{"formula": "rhombohedral MoWSe4", "sg": "R3m, #160", "case": "cell parameters taken from WMoS4", "xc": "DD-RSH-CAM", "theoretical Eg^dir [eV]": 2.079, "measured": "unstrained MoWSe4 (alloy, P63/mmc): smallest direct gap = 1.56 eV (optical absorption at room temperature)"}
{"formula": "tetragonal AgNaBeSiSe4", "sg": "I-4, #82", "case": "under uniaxial strain of -1.6% in the [110] direction", "xc": "RS-DDH", "theoretical Eg^dir [eV]": 2.884}